Computed values

Task: estimate the rigid-ion Morse (force field) result for α-lithium oxide (+1.6% biaxial strain in the (111) plane).
Answer: energy relative to the unstrained cell 2.959 meV/atom and mean in-plane stress, positive in tension 3.505 GPa

Q: What does HSE06@PBE give for tetragonal ordered AlP0.5Sb0.5 (P-4m2) (+2.4% shear strain between [110] and [001])?
A: The calculated band gap is 1.20 eV.

Q: What does LDA give for monoclinic SnGe2SiO8 (C2/m) (-1.5% biaxial strain in the (001) plane)?
A: The volume is 9.2 Å³/atom.

Task: estimate the GLLB-SC result for trigonal ordered In0.5Ga0.5N (P3m1) (+0.5% uniaxial strain along [0001]).
Answer: calculated smallest direct gap 0.894 eV
In experiments on In0.5Ga0.5N (alloy, wurtzite, P63mc), the band gap is 1.75 eV (film, 295 K, optical absorption).

Q: What does PBE give for monoclinic ordered RuGe0.5Si0.5 (P21) (-2.25% uniaxial strain along [010])?
A: The lattice constant a is 4.850 Å, the lattice constant b is 4.708 Å, the lattice constant c is 4.864 Å, the density is 9.057 g/cm³, the mean distance to the nearest neighbour is 2.421 Å and the shortest distance from Ge to its first shell of neighbours is 2.448 Å.

Task: estimate the MACE-MPA-0 (machine-learned potential) result for Ta2Nb4C3 (C2/m) (C2/m order with 39% unlike pairs).
Answer: volume 14.0 Å³/atom

Task: estimate the LDA result for hexagonal ordered Si0.5Ge0.5 (P63mc) (on the lattice of SiSn).
Answer: shear modulus (Hill average) 41.84 GPa, Young's modulus (Hill average) 77.62 GPa, elastic constant C11 81.44 GPa, elastic constant C12 -6.31 GPa, elastic constant C13 -8.72 GPa and elastic constant C33 88.05 GPa

Q: What does LDA give for tetragonal germanium disulfide (GeS2) (P42/nmc)?
A: The calculated band gap is 0.95 eV.
When GeS2 (amorphous) is measured, the optical gap is 3.07 eV (298 K, Tauc gap).

Q: What does WC give for monoclinic SiCO4 (P21) (remark: doubtful: it includes the strain energy of another functional's geometry)?
A: The energy of formation is -1.86 eV/atom.

Q: What does HSE06@PBE give for monoclinic W2MoS3Se3 (Cm) (-0.75% biaxial strain in the (001) plane)?
A: The calculated band gap is 1.32 eV.

Q: What does HSE06@PBE give for rhombohedral ZnSnCl6 (R-3)?
A: The calculated band gap is 2.82 eV.

Task: estimate the HSE06@PBE result for orthorhombic GeSi2O6 (C222).
Answer: calculated band gap 6.36 eV